Calculated properties

DFT (PBE) predicts that Ta<sub>2</sub>AsP (space group #44) has a lattice constant a of 3.380 Å, a lattice constant b of 3.420 Å, a lattice constant c of 11.60 Å, a density of 11.59 g/cm³, a mean distance to the nearest neighbour of 2.560 Å and a shortest distance from P to its first shell of neighbours of 2.530 Å.
In experiments on InGaZnO4 (R-3m), the density is 6.1 g/cm³ (single crystal, epitaxial film, X-ray reflectivity). DFT-LDA gives IGZO (space group #160) (under uniaxial strain of -1.5% in the [0001] direction) a lattice constant a of 3.295 Å, a lattice constant c of 25.10 Å, a density of 6.627 g/cm³, a mean distance to the nearest neighbour of 1.954 Å, a shortest distance from In to its first shell of neighbours of 2.161 Å and a longest distance from In to its first shell of neighbours of 2.171 Å.
DFT (PBEsol) gives SnGe<sub>3</sub>Se<sub>3</sub>Te (space group #123) a lattice constant a of 5.749 Å, a lattice constant c of 5.800 Å, a density of 6.074 g/cm³ and a mean distance to the nearest neighbour of 2.874 Å.
When K2Te (Fm-3m) is measured, a = 8.15 Å (fluorite, X-ray diffraction) and the density is 2.52 g/cm³ (fluorite, pycnometric). r2SCAN meta-GGA predicts that K2Te (space group Fm-3m) has a lattice constant a of 8.186 Å, a density of 2.492 g/cm³, a mean distance to the nearest neighbour of 3.545 Å, a shortest distance from Te to its first shell of neighbours of 3.545 Å and a longest distance from Te to its first shell of neighbours of 3.545 Å.
DFT (PBEsol) predicts that GdRu4Ga8 (space group I4/mmm) (-1.5% biaxial strain in the (001) plane) has a lattice constant a of 8.416 Å, a lattice constant c of 5.609 Å, a density of 9.358 g/cm³, a mean distance to the nearest neighbour of 2.596 Å, a shortest distance from Ru to its first shell of neighbours of 2.537 Å and a longest distance from Ru to its first shell of neighbours of 2.804 Å.
PBE+D3(BJ) predicts that Sn<sub>2</sub>GeSe<sub>6</sub> (space group #12) (-1.2% (001) biaxial strain) has a lattice constant a of 13.50 Å, a lattice constant b of 3.722 Å, a lattice constant c of 8.955 Å, a density of 5.966 g/cm³, a mean distance to the nearest neighbour of 2.645 Å and a shortest distance from Ge to its first shell of neighbours of 2.598 Å.
When PaSmBa2O6 (Fm-3m) is measured, a = 8.792 Å (X-ray powder camera). DFT (PBEsol) predicts that PaSmBa<sub>2</sub>O<sub>6</sub> (space group #225) has a lattice constant a of 8.824 Å, a density of 7.270 g/cm³ and a mean distance to the nearest neighbour of 2.356 Å.
DFT (PBEsol) gives BaCaHf2O6 (space group P4/mmm) a lattice constant a of 5.813 Å, a lattice constant c of 4.105 Å, a density of 7.546 g/cm³ and a mean distance to the nearest neighbour of 2.222 Å.
When unstrained MoSr2O4 (K2MgF4 type, I4/mmm) is measured, a = 3.92, c = 12.84 Å. DFT (PBEsol) gives layered perovskite MoSr<sub>2</sub>O<sub>4</sub> (+1.5% (001) biaxial strain) a lattice constant a of 3.937 Å, a lattice constant c of 12.71 Å, a density of 5.653 g/cm³, a mean distance to the nearest neighbour of 2.123 Å, a shortest distance from Mo to its first shell of neighbours of 1.968 Å and a longest distance from Mo to its first shell of neighbours of 2.078 Å.
DFT (PBEsol) predicts that FeScBi<sub>2</sub>O<sub>6</sub> (space group #146) has a lattice constant a of 5.644 Å, a lattice constant c of 14.07 Å, a density of 7.891 g/cm³, a mean distance to the nearest neighbour of 2.060 Å, a shortest distance from Sc to its first shell of neighbours of 2.039 Å and a longest distance from Sc to its first shell of neighbours of 2.181 Å.
PBE+D3(BJ) gives SnVS<sub>4</sub> (space group #164) a lattice constant a of 3.473 Å, a lattice constant c of 11.26 Å, a density of 4.204 g/cm³ and a mean distance to the nearest neighbour of 2.470 Å.
DFT (PBE) predicts that Al<sub>2</sub>TaTi (space group #123) has a lattice constant a of 2.836 Å, a lattice constant c of 8.231 Å, a density of 7.091 g/cm³ and a mean distance to the nearest neighbour of 2.836 Å.